Calculated properties

At the SCAN level, C14 YOs2 (space group P63/mmc) shows a density of states N(E) averaged over approximately EF ± 0.4 eV of 0.821 states/eV per atom.
At the PW91 level, Nb2C (space group P-3m1) shows a density of states N(E) averaged over approximately EF ± 0.4 eV of 0.512 states/eV per atom.
At the DFT (PBE) level, a neutral Hf vacancy in HfWN2 (space group P-6m2) (36-atom cell) shows a density of states N(E) averaged over approximately EF ± 0.4 eV of 0.216 states/eV per atom.
According to DFT-LDA, the point defect Zr_Nb in trigonal NbSi2 (space group P3112) (1 of 9 replaced) has a density of states N(E) averaged over approximately EF ± 0.4 eV of 0.303 states/eV per atom.
According to r2SCAN meta-GGA, a neutral Hf-on-Co antisite (6-fold site) in Hf4Co7Ge6 (space group Im-3m) (34-atom cell) has a density of states N(E) averaged over approximately EF ± 0.4 eV of 0.455 states/eV per atom.
At the DFT (PBEsol) level, a neutral C interstitial in AlCu (space group R-3m) (32-atom cell) shows a density of states N(E) averaged over approximately EF ± 0.4 eV of 0.321 states/eV per atom.
According to DFT (PBE), monoclinic ordered Hf0.5Ti0.5VO4 (space group Pm) has a density of states N(E) averaged over approximately EF ± 0.4 eV of 0.205 states/eV per atom, a near-EF spin polarization of 79.81 % and a maximum spin magnetic moment on a single atom of 0.997 μ_B.
Measurements on Al (Fm-3m) find a plasma energy of 12.3 eV (Drude fit to optical data) and a product of resistivity and mean free path of 7.6 10⁻¹⁶ Ω m² (single crystal, by Fuchs' model, residual resistivity against thickness). According to r2SCAN meta-GGA, face-centered cubic Al has a density of states N(E) averaged over approximately EF ± 0.4 eV of 0.374 states/eV per atom, a Drude ħω_p (rms average over x, y and z) of 12.34 eV and a direction-averaged ρλ of 5.373 10⁻¹⁶ Ω m².
According to DFT (PBE), the point defect Al_In in hexagonal InNbLaC (space group P63mc) (25% Al-doped) has a density of states N(E) averaged over approximately EF ± 0.4 eV of 0.666 states/eV per atom.
According to r2SCAN meta-GGA, the point defect V_Nb^0 in monoclinic MoNbTiSi6 (space group P2) (supercell size: 36 atoms) has a density of states N(E) averaged over approximately EF ± 0.4 eV of 0.317 states/eV per atom.
According to r2SCAN meta-GGA, the point defect Sn_V in rock-salt VO (space group Fm-3m) (1 of 16 replaced) has a density of states N(E) averaged over approximately EF ± 0.4 eV of 0.178 states/eV per atom, a near-EF spin polarization of -48.66 %, a total spin moment ms of the cell of 3.019 μ_B and a maximum spin magnetic moment on a single atom of 2.459 μ_B.
According to DFT (PBE), As substituting for S (next to 2 Nb and 1 W) in VW2NbS8 (space group Pmm2) (6.25% As) (remark: doubtful: the average over energy may be far from the value at the Fermi level itself, and can even change the other way) has a density of states N(E) averaged over approximately EF ± 0.4 eV of 0.492 states/eV per atom.
According to vdW-DF, monoclinic W2NbS6 (space group Cm) (remark: doubtful) has a density of states N(E) averaged over approximately EF ± 0.4 eV of 0.317 states/eV per atom.
At the MS2 level, B2 CoAl shows a density of states N(E) averaged over approximately EF ± 0.4 eV of 0.328 states/eV per atom.
According to r2SCAN meta-GGA, Nb2AlC MAX phase (space group P63/mmc) has a density of states N(E) averaged over approximately EF ± 0.4 eV of 0.343 states/eV per atom.
At the r2SCAN meta-GGA level, tetragonal Si5C3Ge2 (space group I-4m2) shows a density of states N(E) averaged over approximately EF ± 0.4 eV of 0.146 states/eV per atom.